First-principles data

## half-Heusler TiPtGe
HSE06 hybrid DFT results
theoretical direct gap E_g^dir: 2.55 eV
theoretical band gap with SOC: 1.52 eV

## Ca5Sb2Te2 in R-3m
HSE06 hybrid DFT results
theoretical direct gap E_g^dir: 2.52 eV
theoretical band gap with SOC: 1.77 eV
calculated density: 3.82 g/cm³
formation energy ΔE_cp relative to the most competing phases: 75 meV per atom

## Ag4CdGe2S7 in Cc
HSE06 hybrid DFT results
theoretical direct gap E_g^dir: 1.92 eV
theoretical band gap with SOC: 1.86 eV
calculated density: 4.71 g/cm³
formation energy ΔE_cp relative to the most competing phases: 3 meV per atom

## Hf3SnO8 in P-1
HSE06 hybrid DFT results
theoretical direct gap E_g^dir: 5.69 eV

## AlSb3O6 in Cmc21
HSE06 hybrid DFT results
theoretical direct gap E_g^dir: 4.28 eV
theoretical band gap with SOC: 4.17 eV
calculated density: 4.91 g/cm³
formation energy ΔE_cp relative to the most competing phases: 175 meV per atom

## Ba2GeAs2 in P21/c
HSE06 hybrid DFT results
theoretical direct gap E_g^dir: 0.09 eV
theoretical band gap with SOC: 0.05 eV

## Ruddlesden-Popper Ba2SnO4 in I4/mmm
HSE06 hybrid DFT results
theoretical direct gap E_g^dir: 4.71 eV
theoretical band gap with SOC: 4.36 eV

## hexagonal perovskite Ba3MgSb2O9
HSE06 hybrid DFT results
theoretical direct gap E_g^dir: 4.79 eV

## thallium cadmium triiodide in Pnma
HSE06 hybrid DFT results
theoretical direct gap E_g^dir: 3.06 eV
theoretical band gap with SOC: 2.71 eV

## monoclinic gadolinia
HSE06 hybrid DFT results
theoretical direct gap E_g^dir: 5.52 eV
measured: optical gap 5.1 eV (roughly, at an unstated temperature, by electron energy-loss spectroscopy, on a thinned polycrystal)

## RhAs2 in P21/c
r²SCANh results
theoretical direct gap E_g^dir: 0.88 eV
theoretical band gap with SOC: 0.76 eV
calculated density: 8.11 g/cm³
formation energy ΔE_cp relative to the most competing phases: -68 meV per atom
measured: optical gap 1.15 eV (300 K, direct), optical gap 1.15 eV (powder, 298 K, diffuse reflectance), density 8.15 g/cm³ (CoSb2 type, X-ray density, X-ray diffraction)

## BaCdOTe in P4/nmm
HSE06+D3 results
theoretical direct gap E_g^dir: 0.51 eV
theoretical band gap with SOC: 0.38 eV
calculated density: 6.60 g/cm³
formation energy ΔE_cp relative to the most competing phases: 243 meV per atom

## ZrSnO3 in R-3
HSE06 hybrid DFT results
theoretical direct gap E_g^dir: 3.80 eV

## pyrite-type magnesium ditelluride
HSE06 hybrid DFT results
theoretical direct gap E_g^dir: 1.89 eV
theoretical band gap with SOC: 1.78 eV

## ZnHfN2 in P3m1
r2SCAN meta-GGA results
theoretical direct gap E_g^dir: 2.93 eV

## Bi2MgSnO6 in R3
HSE06 hybrid DFT results
theoretical direct gap E_g^dir: 4.48 eV

## CaScH5 in C2/c
HSE06 hybrid DFT results
theoretical direct gap E_g^dir: 3.13 eV

## defect chalcopyrite zinc gallium telluride
HSE06 hybrid DFT results
theoretical direct gap E_g^dir: 1.98 eV
theoretical band gap with SOC: 1.51 eV
measured: band gap 1.35 eV (defect chalcopyrite, 298 K)

## cubic indium(III) oxide
HSE06 hybrid DFT results
theoretical direct gap E_g^dir: 2.64 eV
theoretical band gap with SOC: 2.63 eV
measured: band gap 2.9 eV (bixbyite), band gap 2.8 eV (indirect)

## lanthanum chromate(V) in P21/c
HSE06 hybrid DFT results
theoretical direct gap E_g^dir: 2.38 eV
theoretical band gap with SOC: 2.31 eV

## half-Heusler ThNiSn
HSE06 hybrid DFT results
theoretical direct gap E_g^dir: 0.61 eV
theoretical band gap with SOC: 0.17 eV

## Cs2Te3 in Cmc21
HSE06 hybrid DFT results
theoretical direct gap E_g^dir: 1.27 eV
theoretical band gap with SOC: 1.10 eV

## K2ZnCl2F2 in I4/mmm
HSE06 hybrid DFT results
theoretical direct gap E_g^dir: 6.17 eV

## CsHoS2 in R-3m
HSE06 hybrid DFT results
remark: 4f levels left out
theoretical direct gap E_g^dir: 3.66 eV
theoretical band gap with SOC: 2.94 eV